Calculated properties

crystal	symmetry	case	method	mean atomic volume [Å3/atom]	experiment
LiYSe2	I4_1/amd, No. 141	-	PBEsol	22	-
Ba4N2HI	R-3m, No. 166	-	PBEsol	27	-
ScCu4Cd	F-43m, No. 216	-	r2SCAN	14	-
Mo2Al3	Fdd2	-	PBEsol	15	-
K2Ca2I5Br	P1, No. 1	-	PET-OMat-S (machine-learned potential)	45	-
Pt2CuAl	P4/mmm, No. 123	-	r2SCAN	14	-
Ti2NiPdGa2	P-6m2, No. 187	at 12 GPa	LDA	13	-
NbAu2	P6/mmm, No. 191	at 4 GPa	optB86b-vdW	17	NbAu2 (P6/mmm) at ambient pressure: volume 16.69 Å³/atom (diffraction)